Computed values

PET-OMat-S (machine-learned potential) run on monoclinic WO3 (P21/c) (remark: doubtful) finished: average volume per atom = 14 Å3/atom [experiment: volume 13.24 Å³/atom (diffraction)]